Simulation summary

compound, space group, case, method, remark, highest-frequency Γ mode without LO–TO splitting [cm-1], observed
tetragonal CsO2, -, biaxially strained by +1.2% in the (001) plane, PET-OMat-S (machine-learned potential), without LO-TO splitting, 1157, "unstrained CsO2 (I4/mmm): highest zone-centre phonon 1134 cm⁻¹ (powder, 295 K, Raman)"
hexagonal LuZnGe, No. 194, -, HSE06, doubtful: it relaxed to a cell whose proportions differ from the given one's by over 8%; without LO-TO splitting, 281, -
TiAlS3, Pnma, -, SevenNet-0 (machine-learned potential), without LO-TO splitting, 403, -
rhombohedral Pd6In, No. 148, -, PBEsol, without LO-TO splitting, 200, -